C6Mo2Si3W (space group P3m1, #156); PET-OMat-S (machine-learned potential); energy of formation: 0.15 eV/atom
LiBi4Nb3O14 (lithium bismuth niobium oxide) (space group C2/c, #15), +1.5% shear deformation between [001] and [010]; PBEsol; hole mass (harmonic mean over directions): 1.200 m_e; energy relative to the unstrained cell: 0.532 meV/atom; shear stress: 0.847 GPa
CdGeRb2Se4 (space group I-4, #82), +3% shear deformation between [100] and [001]; SOGGA11; hole mass (harmonic mean over directions): 1.518 m_e
CrAs2 (chromium arsenide) (space group Cmc21, #36); RPA@r2SCAN; energy of formation: -0.14 eV/atom
Cr3Ge (chromium germanide) (space group P63/mmc, #194); PBEsol+SOC; density of states within about 0.2 eV of the Fermi level: 0.975 states/eV per atom
Cd2Cu4HfS8Sn (space group Amm2, #38), +1.6% [100] uniaxial strain; HSE06; calculated band gap: 1.65 eV
PdSn6 (space group P4/mmm); LDA (remark: doubtful); density of states within about 0.2 eV of the Fermi level: 0.395 states/eV per atom
MgMnO6Te (space group P312, #149); LDA (remark: not the ground state); hole mass (harmonic mean over directions): 2.962 m_e; largest spin moment on one atom: 2.566 μB
Y2GaAlN4 (yttrium gallium aluminum nitride) (space group C2/m, #12), -0.5% [010] uniaxial strain; PBEsol; hole mass (harmonic mean over directions): 0.521 m_e; energy relative to the unstrained cell: 0.158 meV/atom; uniaxial stress, positive in tension: -0.830 GPa
Co-Ga compound Co2Ga3 (space group P-3m1, #164), +1% [0001] uniaxial strain; r2SCAN; density of states within about 0.2 eV of the Fermi level: 0.808 states/eV per atom; energy relative to the unstrained cell: 1.070 meV/atom; uniaxial stress, positive in tension: 2.805 GPa
Sb2Se2Te (space group R-3m); LDA; volume: 27.1 Å³/atom; vs measured: Sb2Se2Te (R3m): volume = 28.79 Å³/atom (diffraction)
Pb4TaNbO9 (lead tantalum niobium oxide) (space group P3c1, #158); PBEsol; energy of formation: -1.94 eV/atom
Ba2TlNbO6 (space group I4/m); HSE06; lattice constant a: 5.917 Å; lattice constant c: 8.441 Å; density: 7.507 g/cm³; mean distance to the nearest neighbour: 2.169 Å
Mn-Co-Al compound MnCo4Al5 (space group P4/mmm, #123), +1.5% [100] uniaxial strain; PBEsol+SOC; net moment: 0.17 μB/atom
Pb2CdSnSe4 (lead cadmium tin selenide) (space group R3m, #160); PET-MAD-S 1.6 (machine-learned potential); volume: 27.3 Å³/atom
Fe-Ru-Sn compound FeRu5Sn6 (space group C2/m, #12); HSE06; volume: 19.3 Å³/atom
SiTe2 (space group I4/mcm, #140), at p = 3 GPa; LDA; density of states within about 0.2 eV of the Fermi level: 0.479 states/eV per atom
ordered SnSe1.25S0.75 (space group Pm, #6); HSE06+D3(BJ) (remark: doubtful); hole mass (harmonic mean over directions): 0.556 m_e
Y2ScAlO6 (yttrium scandium aluminum oxide) (space group R-3, #148), +0.8% [0001] uniaxial strain; PBEsol; static permittivity: 24.8
As3BiSb2Sc6 (space group C2/m, #12); SevenNet-0 (machine-learned potential); energy of formation: -1.15 eV/atom
Na-Ba-Hg-Bi compound NaBaHgBi (space group F-43m, #216), +1% biaxial strain parallel to (111); PBEsol; volume: 32.7 Å³/atom
Sn2WMoS8 (tin tungsten molybdenum sulfide) (space group P3m1, #156), uniaxial [1-100] strain of -1.5%, laterally clamped; MACE-MPA-0+D3(BJ) (machine-learned potential); energy relative to the unstrained cell: 2.375 meV/atom; uniaxial stress, positive in tension: -2.665 GPa
Sc-Fe-Co compound Sc4FeCo3 (space group P4/mmm, #123); rMS-RPBEl; net moment: 0.06 μB/atom
51R-SiC (space group R3m), +1.2% uniaxial strain along [0001]; GFN1-xTB (tight binding); mean electron mass: 0.60 m_e; vs measured: unstrained SiC (phase not stated): electron mass = 0.6 m_e